According to HSE, tetragonal CuGa₂AsS₂ (I4̄m2) has a net magnetic moment of 0.0 μB/atom.
According to r2SCAN+rVV10, alpha-Hg (R-3m) (no spin) has a volume of 25 Å³/atom. Measurements on Hg (R-3m) find a volume of 23.35 Å³/atom (diffraction).
At the DFT-LDA level, tetragonal nickel indium silicide (Ni₆InSi) (P4/mmm) shows a net magnetic moment of 0.0 μB/atom.
At the r2SCAN+rVV10 level, monoclinic Li-Ba-In compound LiBa₂In₃ (Cm) shows a density of 5.39 g/cm³, an energy above competing phases of 23 meV/atom, a cohesive energy of 2.86 eV/atom and a states at Fermi level of 0.50 per eV per atom.